DFT (r2SCAN) gives cubic InGeO (Fm-3m) a volume of 24.6 Å³ per atom.

DFT (r2SCAN) gives orthorhombic ruthenium aluminum silicide (RuAl2Si) (Pna21) a volume of 15.0 Å³ per atom.

Experiment gives As2O3 (P21/c) a volume of 16.34 Å³/atom (298 K, diffraction). DFT (r2SCAN) gives cubic As2O3 (I213) a volume of 17.4 Å³ per atom.

DFT (r2SCAN) gives ScB (P-6m2) a volume of 13.5 Å³ per atom.

DFT (r2SCAN) gives orthorhombic nickel gallium germanide (Ni3Ga2Ge) (Pmma) a volume of 13.8 Å³ per atom.

DFT (r2SCAN) gives ScRhSi (Pnma) a volume of 15.9 Å³ per atom.

r2SCAN+rVV10 predicts that monoclinic palladium gold molybdenum telluride (Pd2Au2MoTe5) (C2/m) has a volume of 22.9 Å³ per atom.

DFT (r2SCAN) predicts that Sr3BiN (Pm-3m) has a volume of 28.6 Å³ per atom.

hybrid DFT (HSE06) gives orthorhombic rubidium cobalt oxide (Rb2CoO3) (Cmce) a volume of 19.3 Å³ per atom.

DFT (r2SCAN) predicts that TiGeRuO6 (P21) has a volume of 10.1 Å³ per atom.

DFT (r2SCAN) predicts that TlAgS2 (I-4m2) has a volume of 24.1 Å³ per atom.

hybrid DFT (HSE06) gives rhombohedral vanadium tungsten oxide (V2W2O9) (R-3c) a volume of 10.7 Å³ per atom.

r2SCAN+U gives Li2Al2VO5 (R3m) a volume of 8.5 Å³ per atom.

DFT (r2SCAN) gives orthorhombic calcium tantalum copper arsenide (CaTaCu2As3) (P2221) a volume of 20.3 Å³ per atom.

r2SCAN+U predicts that orthorhombic beryllium aluminum vanadium oxide (Be4Al5V3O16) (Pmn21) has a volume of 8.7 Å³ per atom.

DFT (r2SCAN) gives LiHgPb2 (P-3m1) a volume of 26.0 Å³ per atom.

DFT (r2SCAN) gives cubic titanium chromium iron nitride (Ti3CrFe2N) (Fd-3m) a volume of 12.2 Å³ per atom.

DFT-PBEsol predicts that trigonal magnesium vanadium molybdenum nitride (Mg2V3Mo6N12) (P-31m) has a volume of 9.7 Å³ per atom.

DFT (r2SCAN) predicts that monoclinic titanium boride (Ti7B3) (C2/m) has a volume of 13.4 Å³ per atom.

r2SCAN+U gives Sc2GaTiO6 (Pbcm) a volume of 10.8 Å³ per atom.

r2SCAN+rVV10 gives monoclinic lanthanum niobium fluoride (LaNbF7) (P21/c) a volume of 13.3 Å³ per atom.

DFT (r2SCAN) predicts that monoclinic Ge3WN6 (P21/m) has a volume of 12.0 Å³ per atom.

r2SCAN+U gives orthorhombic tin vanadium oxide (SnVO4) (Cmmm) a volume of 10.9 Å³ per atom.

r2SCAN+rVV10 predicts that InAlNbSe5 (Pc) has a volume of 25.9 Å³ per atom.

r2SCAN+rVV10 predicts that monoclinic calcium aluminum carbide (CaAlC2) (C2/m) has a volume of 15.5 Å³ per atom.

DFT (r2SCAN) gives TaGaC (P3m1) a volume of 13.2 Å³ per atom.

DFT (r2SCAN) gives Ca5Ru2N6 (C2/c) a volume of 15.2 Å³ per atom.

DFT (r2SCAN) gives monoclinic tantalum silicide (Ta7Si) (P21/m) a volume of 17.4 Å³ per atom.

r2SCAN+rVV10 gives monoclinic lanthanum magnesium indium arsenide (LaMg3InAs4) (P2/m) a volume of 25.9 Å³ per atom.

DFT (r2SCAN) gives Au2Si3Bi (Cmcm) a volume of 22.0 Å³ per atom.

DFT (r2SCAN) gives triclinic ordered MnSn0.5Ge0.5 (P-1) a volume of 18.0 Å³ per atom.

r2SCAN+rVV10 predicts that triclinic AgMo(PO4)F2 (P-1) has a volume of 14.0 Å³ per atom.